First-principles data

Q: What does DFT (r2SCAN) give for tetragonal Ag3Ti4Zr2 (space group I4/mmm)?
A: The bulk modulus B is 114 GPa.

Task: estimate the G₀W₀@r²SCAN, before the exciton result for rhombohedral Cl6Cs4Sn (space group R-3c).
Answer: calculated G0W0 band gap without excitonic effects 5.94 eV

Task: estimate the DFT (PBE) result for trigonal Ag2CaGdGe2 (space group P3m1).
Answer: volume per atom 22.3 Å^3/atom

Task: estimate the DFT (r2SCAN) result for Mn3Fe3Ge2P (space group P-62m).
Answer: volumetric mass density 7.57 g/cc, E_hull (compound itself excluded from the hull) -23 meV/atom, cohesive energy per atom 4.18 eV/atom and DOS at E_F 0.45 per eV per atom

Q: What does PBEsol+DMFT at 600 K give for Ba2MnO3 (space group P-1) (double counting: following, kelvin: 600)?
A: The minimum of the magnetic-ion character at the VBM and at the CBM (DMFT, 0 if gapless or if the gap is set by a wide band) is 26 %.

Task: estimate the r²SCAN+rVV10 result for orthorhombic Ca4Cl16Cs5Rb3 (space group Pmc2_1).
Answer: formation enthalpy -2.55 eV/atom

Q: What does DFT (r2SCAN) give for tetragonal Co3CuS4 (space group I-42m)?
A: The volume per atom is 17.4 Å^3/atom.

Task: estimate the r²SCAN+D4 result for 1T-iridium ditelluride.
Answer: first-step O2 uptake by mass 21.5 %

Task: estimate the hybrid DFT (HSE06) result for orthorhombic Au3Cs4H2N (space group Amm2).
Answer: calculated bandgap energy 1.44 eV

Task: estimate the DFT (r2SCAN) result for U9C3P2S4 (space group P-3m1) (remark: the magnetic order is undecided).
Answer: max. atomic moment 2.23 Bohr magnetons, μ_0M_s 0.41 T, spin polarization ratio at the Fermi energy (absolute value) 18 % and E(lowest non-FM order) − E(FM) -6 meV per magnetic atom

Task: estimate the DFT (r2SCAN) result for orthorhombic BNi2Zn (space group Cmcm).
Answer: volumetric mass density 8.12 g/cc, E_hull (compound itself excluded from the hull) 158 meV/atom, cohesive energy per atom 4.37 eV/atom and DOS at E_F 0.49 per eV per atom

In experiments on GeTe4Zr (Cmc21), the volume is 29.04 Å³/atom (150 K, diffraction).
Task: estimate the r²SCAN+rVV10 result for orthorhombic GeTe4Zr (space group Cmc2_1).
Answer: volume per atom 30.0 Å^3/atom

Task: estimate the hybrid DFT (HSE06) result for monoclinic BLaMoO6 (space group P2_1).
Answer: calculated E_g^dir 5.29 eV

Q: What does DFT (r2SCAN) give for Ti2RuAl (space group Fm-3m) (remark: the magnetic order is undecided)?
A: The max. atomic moment is 0.11 Bohr magnetons, the μ_0M_s is 0.05 T, the spin polarization ratio at the Fermi energy (absolute value) is 17 % and the E(lowest non-FM order) − E(FM) is 0.3 meV per magnetic atom.

Task: estimate the DFT (r2SCAN) result for rhombohedral K2La2Se5U (space group R-3m).
Answer: volume per atom 30.9 Å^3/atom

Task: estimate the PBEsol, at 300 K with vibrations result for rhombohedral Al3O6Rh (space group R3).
Answer: atomic volume at 300 K with phonon contributions (PBEsol) 9.15 Å^3/atom

Q: What does a test of r²SCAN+U's magnetic order (no splitting calculated) give for tetragonal Mo2O7Pr2 (space group I4_1/a)?
A: The average altermagnetic splitting ⟨ΔE⟩ from HSE06 is 0.000 eV.

Task: estimate the DD-r²SCANH with spin-orbit coupling result for orthorhombic Br4Cs2I2Sn (space group Imm2).
Answer: minimum direct energy gap less the fundamental gap with the dielectric-dependent hybrid DD-r²SCANH 0.00 eV

Task: estimate the DFT (PBE) result for orthorhombic CuGaTb (space group Pnma).
Answer: formation enthalpy -0.52 eV/atom

Task: estimate the hybrid DFT (HSE06) result for triclinic AgF4Lu (space group P-1).
Answer: magnetic moment 0.00 μB per atom

Task: estimate the DFT (PBE) result for tetragonal AlF2HO (space group I4_1/amd).
Answer: volume per atom 12.2 Å^3/atom

Task: estimate the r²SCAN+U result for triclinic FeMoO7V (space group P-1).
Answer: volumetric mass density 2.86 g/cc and E_hull (compound itself excluded from the hull) 35 meV/atom

Q: What does DFT (r2SCAN) give for tetragonal BaGd2P2 (space group I4/mmm)?
A: The magnetic moment is 0.00 μB per atom.

Q: What does r²SCAN+U give for tetragonal F4InMo (space group I4_1md)?
A: The formation enthalpy is -2.36 eV/atom.

Q: What does DFT (r2SCAN) give for tetragonal Al4EuMo2 (space group I4/mmm)?
A: The modulus of rigidity is 84 GPa and the elastic modulus (E) is 206 GPa.

Task: estimate the r²SCAN+U, from the elastic constants result for rhombohedral B2CrFeO6 (space group R-3).
Answer: longitudinal sound velocity v_l (polycrystalline average) 9.17 km/s, v_t (polycrystal) 5.18 km/s and Debye characteristic temperature from elastic data 819 K

Q: What does DFT (r2SCAN) give for rhombohedral OsRhS3 (space group R32)?
A: The bulk modulus B is 162 GPa.

Task: estimate the r²SCAN+D4 result for trigonal Bi2SSe2 (space group P3m1).
Answer: formation enthalpy -0.42 eV/atom

Task: estimate the DFT (r2SCAN) result for tetragonal CdCsCuTe2 (space group I-4m2).
Answer: volumetric mass density 5.76 g/cc, E_hull (compound itself excluded from the hull) 53 meV/atom and cohesive energy per atom 2.69 eV/atom

Task: estimate the DFT (PBEsol) result for triclinic Mg4N5Re (space group P-1).
Answer: magnetic moment 0.00 μB per atom

Task: estimate the r²SCAN+U result for monoclinic Al7CrH4O14 (space group P2_1) (remark: the magnetic order is undecided).
Answer: max. atomic moment 2.42 Bohr magnetons and μ_0M_s 0.17 T

Q: What does DFT (PBE) give for B2 MgAu (space group Pm-3m)?
A: The modulus of rigidity is 30 GPa and the elastic modulus (E) is 81 GPa.